{"formula": "La2NiO4", "sg": "Fmmm", "xc": "LDA", "remark": "doubtful: the gap is so narrow that the bands may be crossed or inverted", "calculated E_gap [eV]": 0.14, "observed": "La2NiO4 (K2NiF4 type): band gap = 4.0 eV (stoichiometric)"}
{"formula": "Hf-Ni-Sn compound Hf₂Ni₂Sn", "sg": "No. 127", "case": "[100] axis strained uniaxially by +0.75%", "xc": "PET-MAD-S 1.6 (machine-learned potential)", "strain energy per atom [meV/atom]": 0.368, "longitudinal stress in uniaxial tension (+) or compression (−) [GPa]": 0.965}
{"formula": "ScBN₂", "sg": "No. 51", "xc": "rev-vdW-DF2", "ΔE_f [eV per atom]": -0.98}
{"formula": "potassium scandium iridium oxide KScIrO₄", "sg": "No. 107", "xc": "SevenNet-l3i5 (machine-learned potential)", "average volume per atom [Å³/atom]": 13.0}
{"formula": "Pt-Fe compound PtFe", "sg": "No. 166", "case": "-3% (0001) biaxial strain", "xc": "optB86b-vdW", "remark": "not the ground state", "magnetic moment per atom [μ_B/atom]": 0.00, "observed": "unstrained PtFe (P4/mmm): saturation moment per atom = 1.7 μB (magnetization)"}
{"formula": "SnSi₃O₈", "sg": "No. 65", "xc": "LDA", "average volume per atom [Å³/atom]": 8.6}
{"formula": "Mo-Ru-Co compound Mo₂RuCo", "sg": "No. 123", "case": "in the unit cell of Ta₂RuCo", "xc": "PBEsol", "average nearest-neighbor distance ⟨d_NN⟩ [angstrom]": 2.649, "average of the 14 shortest interatomic distances from the Mo site [angstrom]": 2.855}
{"formula": "hafnium zirconium titanium silicide HfZr₂TiSi₄", "sg": "No. 6", "case": "+0.8% (100) biaxial strain", "xc": "PBEsol", "near-Fermi-level density of states (DOS, window half-width ≈ 0.2 eV) [states/eV per atom]": 0.266, "strain energy per atom [meV/atom]": 1.843, "average in-plane stress (σ_xx + σ_yy)/2 (tensile > 0) [GPa]": 2.541}
{"formula": "CdBaPF", "sg": "No. 129", "xc": "PBE", "remark": "without LO-TO splitting", "top zone-centre optical mode [cm^-1]": 280}
{"formula": "cesium zinc chloride CsZnCl₃", "sg": "No. 166", "xc": "PBEsol", "remark": "doubtful", "directional harmonic mean hole mass ⟨1/m_h*⟩⁻¹ [m0]": 1.166}
{"formula": "zirconium cobalt silicide Zr₂CoSi₂", "sg": "No. 12", "xc": "PBE", "largest on-site spin moment [μB]": 0.000}
{"formula": "Ta-Ir compound TaIr₃", "sg": "No. 221", "case": "in the unit cell of FeIr₃", "xc": "PBE", "average nearest-neighbor distance ⟨d_NN⟩ [angstrom]": 2.705, "average of the 12 shortest interatomic distances from the Ta site [angstrom]": 2.705}
{"formula": "Li4Nb3Mn3Te2O16", "sg": "Cm", "xc": "r2SCAN", "remark": "not the ground state", "calculated E_gap [eV]": 0.91}
{"formula": "Y-Pd-Fe-Sn compound Y₃Pd₄FeSn₅", "sg": "No. 12", "xc": "PBE", "average volume per atom [Å³/atom]": 21.1}
{"formula": "VF2", "sg": "P42/mnm", "case": "+1% biaxial strain in the (001) plane", "xc": "PBE", "magnetic moment per atom [μ_B/atom]": 1.00}
{"formula": "zirconium titanium nitride ZrTi₄N₅", "sg": "No. 139", "xc": "PBE", "near-Fermi-level density of states (DOS, window half-width ≈ 0.2 eV) [states/eV per atom]": 0.429}